Calculations on a neutral Ag vacancy in LaNiAgSi2 in P4/nmm (30-atom cell) with DFT-r2SCAN yield a mean radial shift ⟨Δr⟩ of the defect's first neighbours (negative if inward) of 0.003 Å and a maximum host-atom displacement of 0.051 Å.

Calculations on the (11-20) surface of Mg4Au3Cu in R-3m (11.4 Å film) with BLYP (remark: doubtful: it includes the strain energy of another functional's geometry) yield a specific surface energy of 0.7 J/m2.

With DFT-r2SCAN, we obtain for S substituting for C in tetragonal yttrium dicarbide in I4/mmm, #139 (6.25% S doping) an average DOS within approximately ±0.4 eV of the Fermi level of 0.236 states/eV per atom.

Calculations on Pt substituting for Cu in CsCl-type PdCu (1/16 substitution) with DFT-r2SCAN yield a substitution energy of 0.5 eV.

Calculations on monoclinic HfTiN<sub>2</sub>Se in C2/m, #12 with rVV10 yield an average DOS within approximately ±0.4 eV of the Fermi level of 0.109 states/eV per atom.

Calculations on W substituting for Lu in zircon-type LuVO4 in I41/amd (16.7% W) with DFT-PBEsol yield a computed widest band gap in the vicinity of the Fermi level of 2.498 eV and a computed highest occupied to lowest unoccupied eigenvalue gap of 0.083 eV. Experiment gives undoped LuVO4 (I41/amd) a band gap of 3.87 eV (luminescence excitation spectra).

With DFT-HSE06, we obtain for the monoclinic Ti<sub>8</sub>AlSb<sub>2</sub>(1 1 0) surface in C2/m, #12 (11.8 Å thick) a computed band-gap energy of 0.0 eV.

Calculations on trigonal PbBiSbO<sub>6</sub> in P312, #149 with optB88-vdW yield a directionally averaged hole effective mass (harmonic mean) of 0.782 m_0, an arithmetic mean of the Voigt and Reuss shear moduli of 35.66 GPa, a Young's modulus E in the Hill approximation of 93.93 GPa, an ω<sub>max</sub>(Γ) of the simulation cell of 555.5 cm-1, a ΔH<sub>mix</sub> relative to PbSb<sub>2</sub>O<sub>6</sub> (P-31m) and PbBi<sub>2</sub>O<sub>6</sub> (P-31m) of 4.824 meV atom⁻¹ and a Poisson's ratio (Voigt–Reuss–Hill average) of 0.317.

With DFT-HSE06, we obtain for Ga2AlB2As5 in R3m an average electron effective mass of 0.23 m_0.

Calculations on monoclinic Hg<sub>3</sub>BiI<sub>3</sub> in Pm, #6 with vdW-DF3-opt1 yield a computed band-gap energy of 0.0 eV.

With DFT-PBEsol, we obtain for tetragonal Pu<sub>2</sub>Ni<sub>2</sub>Sn in P4/mbm, #127 (remark: not the ground state) a computed band-gap energy of 0.0 eV.

With r²SCAN+D3(BJ), we obtain for monoclinic Na<sub>2</sub>CdSiSe<sub>2</sub>S<sub>2</sub> in C2, #5 (remark: doubtful: it includes the strain energy of another functional's geometry) a formation energy of -1.0 eV/atom.

Calculations on Si substituting for As in Sr2SbSnAs in P-1 (1 in 6) with MACE-MPA-0+D3(BJ) (machine-learned potential) yield a substitution energy of 1.9 eV.

With DFT-r2SCAN, we obtain for Ba4MgZn3Ge4 in Imm2 an average distance from Mg to its 3 nearest neighbors of 2.645 Å.

Calculations on tetragonal CsK<sub>2</sub>AsO<sub>4</sub> in I-42m, #121 with DFT-r2SCAN yield an average electron effective mass of 0.44 m_0.

With optPBE-vdW, we obtain for monoclinic Ca<sub>5</sub>Ag in C2/m, #12 an average DOS within approximately ±0.4 eV of the Fermi level of 1.141 states/eV per atom.

With DFT-HSE06, we obtain for the monoclinic InGaAsSb(0 1 0) surface in Cm, #8 (10.8 Å thick) an E<sub>vac</sub> − E<sub>CBM</sub> of 3.9 eV.

With r²SCAN+D3(BJ), we obtain for trigonal WMo<sub>2</sub>VS<sub>8</sub> in P3m1, #156 a lattice parameter a of 3.169 Å and a unit-cell parameter c of 24.55 Å.

Calculations on a neutral vacant Pt site in tetragonal TiCoPtAl in I-4m2, #119 (supercell size: 32 atoms) with vdW-DF3-opt1 yield an average DOS within approximately ±0.4 eV of the Fermi level of 0.519 states/eV per atom.

With DFT-PBEsol, we obtain for zinc-blende boron phosphide (remark: doubtful) an ε(0) of 9. As measured, BP (F-43m) has a static permittivity of 11 (zincblende, 300 K).

With HSE06+D3(BJ), we obtain for a two-dimensional (2D) nanosheet of α-zirconium nitride chloride in Pmmn, #59 (3 layers thick) a computed direct band gap of 2.913 eV and a directionally averaged hole effective mass (harmonic mean) of 0.461 m_0. In the lab, bulk ZrNCl (R-3m) shows a smallest direct gap of 3.4 eV (at an unstated temperature, by optical absorption).

With r²SCAN+SOC, we obtain for As substituting for Sn in Sc4Ru2GaSn in R-3m (1 in 4) an average DOS within approximately ±0.4 eV of the Fermi level of 0.484 states/eV per atom.

With DFT-r2SCAN, we obtain for Hf substituting for Ti in tetragonal TiRu<sub>2</sub>NiAl<sub>2</sub> in P4mm, #99 (1/4 substitution) an average DOS within approximately ±0.4 eV of the Fermi level of 0.380 states/eV per atom.

Calculations on the hexagonal NbCu<sub>2</sub>(11-20) surface in P6/mmm, #191 (6.4 Å thick) with HSE12s+SOC yield an average DOS within approximately ±0.2 eV of the Fermi level of 0.634 states/eV per atom.